Calculated properties

1. CaHF (F-43m): r²SCAN0 energy at which optical absorption first reaches 10 per micrometre 7.555 eV, optical reflectivity at a wavelength of 589 nm 4.929 %, index of refraction at 589 nm 1.571, extinction coefficient at 589 nm 0.000, index of refraction at 193 nm 1.803, extinction coefficient at 193 nm 0.000
2. PtZrSSe3 (Pm, #6), two-dimensional structure, 3-layer: sX-LDA (remark: doubtful) electron affinity 5.16 eV
3. FeRuP2 (Pmc21, #26), Mn_{Fe} center, 1 out of 8: PBEsol DOS within ~0.4 eV of EF 0.462 states/eV per atom, spin polarisation in the vicinity of the Fermi level -11.76 %, total magnetization of the cell 1.83 Bohr magnetons, largest local spin magnetic moment μ_spin 0.533 Bohr magnetons
4. IrLaO4 (P21/c, #14), Rh_{Ir} center, 1 out of 4: N12 (remark: doubtful: it includes the strain energy of another functional's geometry) substitutional energy 0.37 eV
5. Al6Rh3Co2Pt (Cmmm, #65): HSE06 total magnetic moment per atom 0.13 μB per atom
6. lithium magnesium nitride (F-43m, #216), (110) surface plane, 5.3 Å thick: r2SCAN calculated VBM–CBM gap 1.14 eV [lab value: bulk LiMgN (alloy, Fm-3m): band gap = 3.3 eV]
7. La4Ru4SnGeSi2 (I4mm): HSE06 mean atomic volume 22.5 Å3/atom
8. Ga4Au4YBa15 (I4mm, #107): r2SCAN a-axis length 8.087 Å, c-axis length 30.76 Å
9. MgHf4InC2 (P-6m2), Sn substituting for In, 1 in 4: r2SCAN substitutional energy -0.25 eV
10. Sn2TeSe6 (C2/m), sheet, 1 layer: HSE06+D3 ionization potential (IP) 5.94 eV
11. AuTi, (100) surface slab, t ≈ 14 Å, outermost Au atoms replaced with Pt: SOGGA DOS within ~0.2 eV of EF 1.320 states/eV per atom, spin polarisation in the vicinity of the Fermi level 1.81 %, largest local spin magnetic moment μ_spin 0.358 Bohr magnetons
12. ReLa2O5 (I4/m, #87), (100) surface plane, 8.9 Å thick: CHGNet 0.3.0 (machine-learned potential) surface formation energy 0.72 J m⁻²
13. Hg7STe6 (I-4m2, #119), Au_{Hg} center (site 4 of 4), 1 out of 14: HSE06 calculated gap between the highest occupied and lowest unoccupied levels 0.000 eV
14. Ba2CaSeO6 (Fm-3m), (110) surface, 5.8 Å film: r2SCAN ionization potential (IP) 4.89 eV
15. ordered Ge0.125Si0.875 (R3m, #160), V_{Ge}^{×} center (site 1 of 2), calculated in a cell of 48 atoms: r2SCAN avg. 1NN radial relaxation around the defect (+ outward, − inward) -0.331 Å, largest host-atom relaxation distance 0.649 Å
16. MgY3Ir3Zn2 (Amm2): PET-MAD-S 1.6 (machine-learned potential) mean atomic volume 19.4 Å3/atom
17. CaAg2GeSi (I4mm), neutral Ge-on-Si antisite, 25-atom cell, from the pure elements: PET-OMat-S (machine-learned potential) formation energy -0.05 eV
18. Sn2AgLa5 (I4/mmm, #139), La_{Sn}^{×} center, calculated in a cell of 32 atoms: r2SCAN avg. 1NN radial relaxation around the defect (+ outward, − inward) 0.058 Å, largest host-atom relaxation distance 0.152 Å
19. CuScOS (R-3m, #166): PBEsol lowest ω_opt(Γ) (< 0 if imaginary) 105.2 cm⁻¹
20. strontium tellurate (P2/c, #13): TPSS average electron effective mass 0.52 mₑ
21. InPdCa (P31m, #157), Au_{Pd} center (next to 3 Ca and 6 In), 1 out of 9: optB88-vdW DOS within ~0.4 eV of EF 0.499 states/eV per atom
22. ordered GaP0.5As0.5 (Pmc21, #26), V_{Ga}^{×} center (site 3 of 4), 32-site supercell, all Δμ = 0 relative to the elemental phases: PBEsol formation energy 3.28 eV
23. MgRuNiAl (F-43m), (110) surface, 16.8 Å film: optB86b-vdW (remark: doubtful) DOS within ~0.2 eV of EF 0.604 states/eV per atom
24. Ta2Ge (Pnma, #62), (100) surface plane, 13.6 Å thick: r²SCAN+SOC DOS within ~0.2 eV of EF 0.471 states/eV per atom
25. Nb2Mo2S3Se5 (Cm), sheet, 2 layers: HSE06+D3(BJ) calculated VBM–CBM gap 0.30 eV
26. Pd3MnCa2As4 (P-4m2, #115), Cd_{Ca} center, 1 out of 8: r2SCAN DOS within ~0.4 eV of EF 0.377 states/eV per atom, spin polarisation in the vicinity of the Fermi level 12.88 %, largest local spin magnetic moment μ_spin 4.077 Bohr magnetons
27. In8AuPd6 (R-3, #148), (0001) surface plane, 11.0 Å thick: HSE06 work function Φ 4.13 eV
28. Mo2WTaC4 (P3m1, #156), P_{C} center (next to 3 Ta and 3 W), 1 out of 16: r²SCAN+rVV10 DOS within ~0.4 eV of EF 0.305 states/eV per atom
29. Ni2CaP4 (Fddd, #70), (010) surface plane, 6.9 Å thick: HSE06 work function Φ 3.90 eV
30. ordered CsPbI2.25Br0.75 (Pm, #6): HSE06 ΔEf -1.27 eV per atom
31. ordered HfSi0.5Ge0.5 (P4/mmm, #123): LDA Debye temperature from elastic constants 281.0 K
32. Ruddlesden-Popper Fe2Sr3O7, N_{O} center (site 1 of 3), 1 out of 28: r²SCAN+rVV10 (remark: doubtful: it includes the strain energy of another functional's geometry) substitutional energy 4.48 eV